Compound & Symmetry & Case & Theory & Remark & Estimated Ce³⁺ 5d→4f emission energy [eV] \\
\hline
ZrBaTeO$_6$ & #163 & - & an estimate of Ce³⁺'s light (PBEsol ΔSCF and a learned potential's force constants, scaled to measurement) & - & 3.48 \\
α-Y$_2$Si$_2$O$_7$ & - & - & an estimate of Ce³⁺'s light (r2SCAN+U ΔSCF and a learned potential's force constants, scaled to measurement) & - & 3.35 \\
Gd$_4$O$_7$BCl & #14 & - & an estimate of Ce³⁺'s light (PBEsol ΔSCF and a learned potential's force constants, scaled to measurement) & - & 2.97 \\
NaGdF4 & P1 & - & an estimate of Ce³⁺'s light (r2SCAN+U ΔSCF and a learned potential's force constants, scaled to measurement) & - & 4.79 \\
Sr3Al2As4 & C2/c & - & an estimate of Ce³⁺'s light (r2SCAN+U ΔSCF and a learned potential's force constants, scaled to measurement) & - & 1.94 \\
BiGd$_3$O$_4$Br$_4$ & #38 & - & an estimate of Ce³⁺'s light (r2SCAN+U ΔSCF and a learned potential's force constants, scaled to measurement) & - & 3.12 \\
calcite CaCO$_3$ & #167 & - & an estimate of Ce³⁺'s light (r2SCAN+U ΔSCF and a learned potential's force constants, scaled to measurement) & - & 3.61 \\
Lu2Zr2O7 & C2/m & - & an estimate of Ce³⁺'s light (r2SCAN+U ΔSCF and a learned potential's force constants, scaled to measurement) & - & 3.10 \\
HfCa$_2$O$_4$ & #61 & - & an estimate of Ce³⁺'s light (PBEsol ΔSCF and a learned potential's force constants, scaled to measurement) & - & 2.89 \\
BaAlBO$_3$F$_2$ & #190 & - & an estimate of Ce³⁺'s light (r2SCAN+U ΔSCF and a learned potential's force constants, scaled to measurement) & - & 4.31 \\
hexagonal BaAl2O4 & P63 & - & an estimate of Ce³⁺'s light (r2SCAN+U ΔSCF and a learned potential's force constants, scaled to measurement) & in a strongly distorted host & 3.66 \\
olivine-type GdNaGeO$_4$ & - & - & an estimate of Ce³⁺'s light (PBEsol ΔSCF and a learned potential's force constants, scaled to measurement) & - & 2.90 \\
Ga$_2$Sr$_3$O$_6$ & #148 & site: Sr2 & an estimate of Ce³⁺'s light (r2SCAN+U ΔSCF and a learned potential's force constants, scaled to measurement) & in a strongly distorted host & 2.72 \\
Hf$_7$CaO$_{15}$ & #1 & - & an estimate of Ce³⁺'s light (r2SCAN+U ΔSCF and a learned potential's force constants, scaled to measurement) & - & 2.22 \\
Sr$_3$Li$_4$Si$_2$N$_6$ & #12 & - & an estimate of Ce³⁺'s light (r2SCAN+U ΔSCF and a learned potential's force constants, scaled to measurement) & - & 2.02 \\
olivine-type Ca$_2$SiS$_4$ & - & - & an estimate of Ce³⁺'s light (r2SCAN+U ΔSCF and a learned potential's force constants, scaled to measurement) & - & 2.32 \\